Computed values

## CaMn2Se3 (#164)
PET-OMat-S (machine-learned potential) results
remark: not the ground state
shear modulus (Hill average): 30.42 GPa
Young's modulus (Hill average): 77.89 GPa
elastic constant C11: 99.72 GPa
elastic constant C12: 41.54 GPa
elastic constant C13: 37.36 GPa
elastic constant C33: 100.2 GPa

## marcasite FeTe2 (#58)
PET-OMat-S (machine-learned potential) results
lowest optical phonon at the zone centre (negative if imaginary): 106.4 cm⁻¹

## NbIr3 (#221)
DFT-r2SCAN results
formation energy: -0.69 eV per atom

## Ag2Co2AlGaO6 (#25), FM spin arrangement
DFT-PBE results
lattice constant a: 3.354 Å
lattice constant b: 3.845 Å
lattice constant c: 10.88 Å
density: 6.230 g/cm³
mean distance to the nearest neighbour: 2.003 Å

## CoPdSi4 (#123)
DFT-PBEsol results
lowest optical phonon at the zone centre (negative if imaginary): 145.8 cm⁻¹

## WTiO4 (#65), +3% [001] uniaxial strain
DFT-PBE results
density of states within about 0.2 eV of the Fermi level: 0.651 states/eV per atom
uniaxial stress, positive in tension: 6.883 GPa

## NiCu4 (#166)
MACE-MPA-0 (machine-learned potential) results
lowest optical phonon at the zone centre (negative if imaginary): 67.24 cm⁻¹

## Pb2SnHgTe4 (#123)
DFT-PBEsol results
density: 8.247 g/cm³
mean distance to the nearest neighbour: 3.140 Å

## CoCl2 (#164)
DFT (LDA) results
net magnetic moment: 1.00 μB per atom

## In6AlP4As3 (R3m), +1% uniaxial strain along [0001]
DFT-PBEsol results
remark: doubtful: the gap is so narrow that the bands may be crossed or inverted
computed band gap: 0.09 eV

## CuAu-I-type Ga2AsSb
DFT-r2SCAN results
computed band gap: 0.00 eV
lab value: GaAs0.5Sb0.5 (alloy, F-43m): band gap = 0.81 eV

## LiAgCl2 (#166), +0.8% [1-100] uniaxial strain
optB88-vdW results
volume: 19.7 Å³ per atom

## 2H-ZnS, (0001) in-plane biaxial strain of -2%
PET-MAD-S 1.6 (machine-learned potential) results
lowest optical phonon at the zone centre (negative if imaginary): 69.79 cm⁻¹

## Na3VSb2Cl2 (#42)
DFT-PBE results
net magnetic moment: 0.25 μB per atom

## Ba2ZrSnO6 (#225)
HSE06@PBE results
computed smallest direct gap: 6.035 eV
lab value: BaZr0.5Sn0.5O3 (alloy, Pm-3m): band gap = 4.2 eV (UV-vis diffuse reflectance at room temperature)

## NaPt3Al (#191)
DFT-PBE results
density of states within about 0.2 eV of the Fermi level: 0.346 states/eV per atom

## Cu2GaAlO4 (P-3m1)
DFT-PBE results
remark: doubtful: it includes the strain energy of another functional's geometry
formation energy: -1.65 eV per atom

## cristobalite-type AlPO4 (#82)
GLLB-SC results
computed smallest direct gap: 10.15 eV

## PdCo2NiSi8 (#12)
MACE-MPA-0 (machine-learned potential) results
bulk modulus: 165 GPa

## TaNbAs2 (#6)
DFT-HSE06 results
computed band gap: 0.00 eV

## SnGe7 (#215)
DFT-PBE results
remark: doubtful
density of states within about 0.2 eV of the Fermi level: 0.031 states/eV per atom

## WMoS4, sheet
DFT-PBEsol results
ionization potential: 5.67 eV

## SnSi4Ge5 (I-4m2)
DFT-PBE results
formation energy: 0.06 eV per atom

## InGa2AlSb4 (#25), P = 2 GPa
PET-OMat-S (machine-learned potential) results
volume: 30.3 Å³ per atom

## CdZn7Te8 (#160), biaxially strained by +2% in the (0001) plane, cell otherwise fixed
bond-order (force field) results
energy relative to the unstrained cell: 7.590 meV/atom
mean in-plane stress, positive in tension: 2.016 GPa

## WMoTe4, sheet
DFT-PBE results
electron affinity: 3.15 eV

## defect chalcopyrite CdIn2Te4, -0.8% [001] uniaxial strain
DFT-PBEsol results
lattice constant a: 6.253 Å
lattice constant c: 12.32 Å
density: 5.876 g/cm³
mean distance to the nearest neighbour: 2.807 Å
shortest distance from Cd to its first shell of neighbours: 2.820 Å
longest distance from Cd to its first shell of neighbours: 2.820 Å
lab value: unstrained CdIn2Te4 (I-4): a = 6.205, c = 12.401 Å (diffraction); unstrained CdIn2Te4 (defect chalcopyrite, I-4): density = 5.9 g/cm³

## Co4GeSi3 (R3), -0.75% biaxial strain in the (0001) plane
GFN1-xTB (tight binding) results
energy relative to the unstrained cell: 1.032 meV/atom
mean in-plane stress, positive in tension: -1.966 GPa

## W2S3Se, sheet, uniaxial strain εyy = -0.5%, y in-plane and ⊥ shortest lattice vector
optB88-vdW results
computed band gap: 1.91 eV

## Ge9Si7 (#6), (100) in-plane biaxial strain of +1.2%
DFT-PBEsol results
volume: 22.0 Å³ per atom

## GaAlNAs (#119)
DFT-r2SCAN results
remark: doubtful: it includes the strain energy of another functional's geometry
energy relative to the Pmm2 order: 3.899 meV/atom

## Cs4SrNi3F12 (#166)
PBE+U results
volume: 18.3 Å³ per atom